HfV3Si4 [Pm] by DFT (PBE) => density of states within about 0.2 eV of the Fermi energy 0.775 states/eV per atom
PtNi3Ge2Si2 [Pm], +2.4% equibiaxial strain in (100) by DFT (PBEsol) => density of states within about 0.2 eV of the Fermi energy 0.344 states/eV per atom, total energy per atom referenced to zero strain 10.26 meV atom⁻¹, mean biaxial stress (tension positive) 4.740 GPa
Ga3AlN3P [P3m1] by SCAN (remark: doubtful: it includes the strain energy of another functional's geometry) => formation energy per atom -0.50 eV per atom
In2Ga2SSe3 [P3m1], under uniaxial strain of -3% in the [11-20] direction by PBE+D3(BJ) => unit cell dimension a 3.841 Å, unit-cell parameter c 16.39 Å, mass per unit volume 5.159 g cm⁻³, mean nearest-neighbour distance 2.524 Å, smallest first-neighbour distance of sulfur 2.397 Å, distance from sulfur to the furthest atom in its first coordination sphere 2.436 Å
BiSbTe2 [P3m1] by r2SCAN+D3(BJ) (remark: doubtful: it includes the strain energy of another functional's geometry) => formation energy per atom -0.18 eV per atom
Mo3ReS8 [P-6m2], at 1 GPa by GFN1-xTB (tight binding) (remark: doubtful: it relaxed to a cell whose proportions differ from the given one's by over 8%) => density of states within about 0.4 eV of the Fermi energy 0.211 states/eV per atom
CuGaBr4, 2D slab, under an in-plane biaxial strain of +4% by MACE-MPA-0 (machine-learned potential) => total energy per atom referenced to zero strain 12.65 meV atom⁻¹, average in-plane stress (tensile positive) 1.042 N/m
CoFe [Pm-3m] by r2SCAN meta-GGA => mean atomic volume 11.4 Å³/atom [measured: volume 11.66 Å³/atom (diffraction)]